Computed values

Formula & Space group & System & expt. & Method & Remark & Result \\
\hline
GeSi₅ (11-20) surface & P3m1 & slab thickness 7.7 Å, H-passivated & - & DFT (PBEsol) & - & conduction band minimum below the vacuum level 3.6 eV \\
lithium orthogermanate & Cmcm & - & static permittivity 6.99 (powder, Hakki-Coleman microwave resonator) & DFT (PBE) & - & static relative permittivity 7 \\
As₄Se₃S₃ & - & free-standing 2D crystal & - & HSEsol & doubtful & conduction band minimum below the vacuum level 3.4 eV \\
TaNb (1 0 0) surface & Cmmm & thickness t = 8.2 Å & - & PET-OMAD-S (machine-learned potential) & - & γ_surf 2.6 J m-2 \\